FePd2Cu intermetallic (space group P4/mmm, tetragonal) by MACE-MPA-0 (machine-learned potential) => volume 13.9 Å³/atom
Al3Ga3N3P2As (space group P1), 2 + 2 superlattice by SevenNet-0 (machine-learned potential) => bulk modulus 79 GPa
Sr3Zn intermetallic (space group P4/mmm, tetragonal) by PBEsol => density of states within about 0.4 eV of the Fermi level 0.992 states/eV per atom
ruthenium tungsten oxide (RuWO4) (space group Cmmm, orthorhombic), (1+1) SL by r²SCAN => formation energy -1.70 eV/atom
hexagonal cadmium monosulfide by PBEsol+D3(BJ) => elastic constant C44 13.95 GPa, Poisson's ratio (Hill average) 0.389, longitudinal speed of sound in a polycrystal 4.206 km/s, transverse speed of sound in a polycrystal 1.793 km/s, elastic Debye temperature 209.4 K [observed: C44 15 GPa, Poisson's ratio 0.38 (hexagonal, polycrystal, 293 K), longitudinal speed of sound 4.47 km/s, transverse speed of sound 1.8 km/s (300 K), Debye temperature 215 K (from elastic constants, low-temperature limit, T = 0)]
indium orthovanadate-V by r²SCAN => mean distance from In to its 6 nearest neighbours 2.179 Å
ZrTl6 intermetallic (space group Fm-3m, cubic) by PET-MAD-S 1.6 (machine-learned potential) => formation energy 0.03 eV/atom
BaSrMg6Ag4 (space group Pmmm), 1 + 1 superlattice by PBEsol => density of states within about 0.4 eV of the Fermi level 0.542 states/eV per atom